Simulation summary

Calculations on SiO2 (space group Imma) (-0.8% biaxial strain in the (100) plane) with CHGNet 0.3.0 (machine-learned potential) yield a mean atomic volume of 18.8 A^3/atom. As measured, unstrained SiO2 (P3221) has a volume of 12.58 Å³/atom (298 K, diffraction).
With LDA, we obtain for Pb3ZrTi2O9 (space group P4mm) a mean atomic volume of 12.7 A^3/atom.
Calculations on SrTiO3 (space group #99) with PBE yield a mean atomic volume of 12.3 A^3/atom. Experimentally, SrTiO3 (Pm-3m) has a volume of 11.85 Å³/atom (diffraction).
Calculations on Hf2Rh (space group I4/mcm) (+1% biaxial strain in the (100) plane) with r²SCAN yield a mean atomic volume of 19.4 A^3/atom.
With PBE, we obtain for BaSrHf2O6 (space group #123) a mean atomic volume of 14.6 A^3/atom.
Calculations on Sn2SeTe (space group C2/m) with PET-MAD-S 1.6 (machine-learned potential) yield a mean atomic volume of 29.9 A^3/atom.
Calculations on Au2AgSn2 (space group #141) with PBEsol yield a mean atomic volume of 21.7 A^3/atom.
Calculations on GaAlN2 (space group #156) (+2% [0001] uniaxial strain) with PBEsol yield a mean atomic volume of 11.1 A^3/atom.
Calculations on Mg3Al (space group #221) with CHGNet 0.3.0 (machine-learned potential) yield a mean atomic volume of 20.8 A^3/atom.
With MACE-MPA-0 (machine-learned potential), we obtain for HfZr3Ti2N6 (space group #38) a mean atomic volume of 11.4 A^3/atom.
Calculations on Au2BrI (space group Amm2) with PBE+D3(BJ) yield a mean atomic volume of 28.0 A^3/atom.
Calculations on SnGe (space group F-43m) (-0.5% biaxial strain in the (110) plane) with PBE yield a mean atomic volume of 29.9 A^3/atom.